Calculated properties

Pd3Nb2Se8 (No. 55) by BLYP (remark: doubtful: it includes the strain energy of another functional's geometry) => formation energy -0.57 eV per atom
GeBi4Te7 (No. 164) by rev-vdW-DF2 => formation energy -0.21 eV per atom [observed: formation enthalpy = -231.7 kJ/mol, or -0.2001 eV/atom (powder, 298 K, EMF of concentration cells)]
TaMo2 (No. 69) by PBE => formation energy -0.09 eV per atom
TiVO4 (No. 119), started as F222 by PBE => formation energy -2.68 eV per atom
CdFeSTe (No. 47) by PBE (remark: doubtful: it includes the strain energy of another functional's geometry) => formation energy 0.04 eV per atom
Ruddlesden-Popper Ba2PbO4 (I4/mmm) by MACE-MPA-0 (machine-learned potential) => formation energy -2.12 eV per atom
Al4PAs2Sb (No. 25) by LDA (remark: doubtful: it includes the strain energy of another functional's geometry) => formation energy -0.40 eV per atom
NiCu (I41/amd) by MACE-MPA-0 (machine-learned potential) => formation energy 0.04 eV per atom
WMn3Co4P4 (No. 6) by SevenNet-0 (machine-learned potential) => formation energy -0.65 eV per atom
willemite-II silicon nitride by r2SCAN (remark: doubtful: it includes the strain energy of another functional's geometry) => formation energy -1.12 eV per atom [observed: Si3N4 (phase not stated): formation enthalpy = -787.8 kJ/mol (298.15 K)]
InAl3O6 (No. 8) by r2SCAN (remark: doubtful: it includes the strain energy of another functional's geometry) => formation energy -2.63 eV per atom
T′-lanthanum cuprate (No. 139) by PBEsol => formation energy -2.73 eV per atom